First-principles data

CrB-type ScSi was studied in PET-OMAD-S (machine-learned potential), where its modulus of rigidity (Hill average) equals 69.78 GPa, its Young's modulus (Voigt–Reuss–Hill average) equals 170.7 GPa, its Poisson's ratio (Voigt–Reuss–Hill average) equals 0.223, its polycrystalline P-wave velocity equals 7.542 km/s, its isotropic aggregate VS equals 4.503 km/s and its Debye temperature from elastic constants equals 570.2 K.

Within DFT (PBEsol), ordered RbI0.25Br0.75 (No. 221) is found to have an enthalpy of formation of -1.80 eV atom⁻¹.

Within PET-OMat-S (machine-learned potential), rutile SnO2 (P42/mnm) (+1.5% biaxial strain in the (001) plane) is found to have a lattice thermal conductivity (κxx + κyy + κzz)/3 at room temperature of 32.56 W m⁻¹ K⁻¹, a lattice thermal conductivity perpendicular to the c axis at room temperature of 24.85 W m⁻¹ K⁻¹, a lattice thermal conductivity in the c direction at room temperature of 47.97 W m⁻¹ K⁻¹ and a directionally averaged lattice thermal conductivity at room temperature without isotope scattering of 34.25 W m⁻¹ K⁻¹. As measured, unstrained SnO2 (P42/mnm) has a thermal conductivity of 30.3 W/(m K) (ceramic, 311 K, 98% SnO2, bulk density 6.62 g/cm3) and a thermal conductivity of 98 W/(m K) (along c, 300 K). As measured, unstrained SnO2 (rutile, P42/mnm) has a thermal conductivity of 55 W/(m K) (in the basal plane).

Within DFT (PBEsol), TiTaAl2 (I4/mmm) is found to have a lowest Γ-point phonon frequency excluding acoustic modes (imaginary reported as negative) of 135.8 cm⁻¹, a basal-plane resistivity due to electron-phonon scattering at room temperature of 18.75 micro-ohm cm, a phonon-limited resistivity along the c axis at room temperature of 18.92 micro-ohm cm, an electron-phonon coupling constant λ of 0.443 and an electron mean free path λ (300 K) of 6.455 nm.

rock-salt KF was studied in DFT (PBEsol), where its Poisson's ratio (Voigt–Reuss–Hill average) equals 0.272, its polycrystalline P-wave velocity equals 4.754 km/s, its isotropic aggregate VS equals 2.659 km/s and its Debye temperature from elastic constants equals 333.0 K. Experiment gives it a Poisson's ratio of 0.275 (isotropic average of measured elastic constants), a longitudinal speed of sound of 4.618 km/s (rock salt, 295 K, Hill average of single-crystal constants, ultrasonic pulse), a transverse speed of sound of 2.609 km/s (rock salt, 298 K, Hill average of single-crystal constants, ultrasonic pulse) and a Debye temperature of 335 K (from measurements near half the Debye temperature).

the Ru-Mo compound RuMo (No. 164) was studied in DFT (PBEsol), where its DOS within ~0.2 eV of EF equals 0.884 states/eV per atom, its average band velocity magnitude at EF equals 4.419 10⁵ m/s, its ħω_p (directional average) equals 6.630 eV, its in-plane Drude plasma frequency equals 7.266 eV, its directionally averaged resistivity–mean free path product equals 6.378 10⁻¹⁶ Ω m² and its in-plane ρλ product equals 5.311 10⁻¹⁶ Ω m².

Within DFT (PBEsol), K2IF (No. 123) (remark: doubtful: the cell and its end members may not have kept one structure) is found to have a KI–KF mixing energy (Fm-3m endmembers as reference) of 262.3 meV/atom.

Within DFT-LDA, B2 CaCd (No. 221) is found to have a V/N of 25.4 Å³/atom.